crystal  symmetry  system  theory  remark  result  experiment
SnSi5Ge6  P-4m2  -  DFT (PBE)  -  unit-cell edge length a 4.025 Å; lattice constant c 17.10 Å  -
MoSSe  P63mc  ultrathin sheet, 2 layers  r2SCAN+rVV10  -  directional harmonic mean hole mass ⟨1/mh*⟩⁻¹ 1.095 m_0  -
Al4SiO8  C2/m  (001) surface, 22.3 Å film  DFT (PBE)  -  average nearest-neighbour interatomic distance 1.779 Å; film thickness (nucleus to nucleus) 21.58 Å; separation of the closest pair of atoms 1.732 Å  -
B2 RuZr  -  -  DFT (PBEsol)  -  unit-cell edge length a 3.230 Å; volumetric mass density 9.480 g cm⁻³; average nearest-neighbour interatomic distance 2.797 Å; separation of the closest pair of atoms 2.797 Å  a = 3.253 Å (diffraction)
MnFeCo (100)  I4mm  5.6 Å film  DFT (r2SCAN)  -  net magnetization 2.76 Bohr magnetons per atom  -
Al3P2As  P3m1  Ti(Al) (next to 4 P), 1 in 12  DFT (PBEsol)  -  substitutional energy 0.94 eV  -
MgSn2Br6 (10-10)  P-31m  12.3 Å film  hybrid DFT (HSE06)  -  ionization potential (IP) 6.53 eV  -
Re3MoO12  P4/mmm  neutral Mo(Re) (site 2 of 2), 32-atom cell, from the pure elements  DFT (r2SCAN)  doubtful  formation energy E_f -1.66 eV  -
AgAl3 (001)  C2/m  9.6 Å film  DFT (PBEsol)  -  density of states within about 0.2 eV of the Fermi energy 0.365 states/eV per atom  -
Ga3Al2PAs4  Cm  -  PBEsol+D3(BJ)  doubtful: it includes the strain energy of another functional's geometry  E_f -0.30 eV per atom  -
Pb4SnSe2Te3  Cm  neutral V(Pb) (site 2 of 4), 30-atom cell, from the pure elements  PET-OMAD-S (machine-learned potential)  -  formation energy E_f 1.23 eV  -
cubic boron nitride (110)  -  3.8 Å film  HSE06@PBE  -  ionization potential (IP) 7.19 eV  -
BiYO3 (11-20)  P3m1  5.6 Å film  HSE06@PBE  -  calculated band gap 3.49 eV  BiYO3 (defective fluorite-type cubic, Fm-3m): smallest direct gap 3.6 eV (film, spectroscopic ellipsometry and optical transmission)
GaAlN2  P3m1  (11-20) surface, 4.7 Å film  DFT (PBE)  doubtful: it includes the strain energy of another functional's geometry  surface energy per unit area 2.08 J m-2  -
L12 MnNi3  Pm-3m  -  DFT (PBEsol)  -  net magnetization 1.13 Bohr magnetons per atom  saturation moment per atom 1.015 μB (ordered, annealed 3 weeks at 470 C, extrapolated to infinite field and 0 K, specific magnetization)
RuCoAl (001)  Cmcm  10.6 Å film  PET-OMat-S (machine-learned potential)  -  surface energy per unit area 1.75 J m-2  -
CoAuSi2  Pmn21  -  PET-OMat-S (machine-learned potential)  -  wavenumber of the lowest-lying optical phonon at the Brillouin zone centre (negative if imaginary) 54.91 cm⁻¹  -
Lu2O3 (lutetium oxide)  Ia-3  neutral V(Lu) (site 2 of 2), 40-atom cell  DFT (PBEsol)  -  calculated energy gap between occupied and unoccupied states 0.000 eV  -
SrTiO3 (strontium titanate)  Amm2  neutral V(Sr), 30-atom cell  DFT (PBE)  doubtful: the moment doesn't fit the electron count, so bands are partly filled on this k-mesh  total spin magnetic moment of the cell 0.584 μ_B; largest single-site spin moment (m_max) 0.045 μ_B  -
YSb (yttrium antimonide)  F-43m  -  PBE0@PBE  -  calculated largest gap near EF 2.857 eV; calculated energy gap between occupied and unoccupied states 2.857 eV  -
4H-Ag  P63/mmc  (0001) surface, 4.7 Å film  RPBE  -  workfunction 4.22 eV  Ag (phase not stated): work function 4.26 eV (relatively uncertain value, photoemission)
Co4GeSi3  R3  neutral Si-on-Co antisite (next to 6 Co, 1 Ge and 6 Si), 32-atom cell, from the pure elements  DFT-LDA  doubtful: it includes the strain energy of another functional's geometry  formation energy E_f 3.05 eV  -
4H-Cu  P63/mmc  (0001) surface, 4.2 Å film  DFT (PBE)  -  workfunction 4.73 eV  Cu (phase not stated): work function 4.59 eV (one particular crystal face)
GaS (gallium(II) sulfide)  -  ultrathin sheet  DFT (PBEsol)  -  CBM depth below vacuum 3.91 eV  -
Fe8CN  Fm-3m  neutral N vacancy, 40-atom cell  DFT (PBE)  -  mean outward relaxation of the nearest neighbours around the defect -0.074 Å; maximum change in position of a host atom 0.074 Å  -
GeSi2N4  Pm  Al(Si) (site 1 of 4), 1 in 12  DFT (PBEsol)  doubtful: the moment doesn't fit the electron count, so bands are partly filled on this k-mesh  total spin magnetic moment of the cell 0.778 μ_B; largest single-site spin moment (m_max) 0.092 μ_B  -
ZrTaC2  P4/mmm  -  PW91  -  density of states within about 0.2 eV of the Fermi energy 0.289 states/eV per atom; Fermi-surface average of vF 7.350 10⁵ m/s  -
Hf3Ti2Se6Te4  P3m1  neutral V(Hf) (site 2 of 3), 45-atom cell, from the pure elements  PET-OMat-S (machine-learned potential)  doubtful: it includes the strain energy of another functional's geometry  formation energy E_f 6.23 eV  -
Ga5P2As3  Imm2  -  DFT (PBEsol)  without LO-TO splitting  highest Γ-point phonon frequency 364 cm⁻¹  -
NiCu  -  thin (100)-oriented layer, about 8 Å thick ({111} on the underlying cubic axes)  WC  -  net magnetization 0.13 Bohr magnetons per atom  -
TiW2  Cmmm  (010) surface, 20.2 Å film  DFT (r2SCAN)  -  workfunction 4.63 eV  -
CrMoO6  Pm  -  PBE+D3(BJ)  -  volumetric mass density 3.420 g cm⁻³; average nearest-neighbour interatomic distance 1.671 Å; lattice parameter b 6.169 Å; β (conventional cell) 113.7 °; average distance d_avg from Cr to the 4 nearest atoms 1.668 Å; average distance d_avg from Mo to the 4 nearest atoms 1.797 Å  -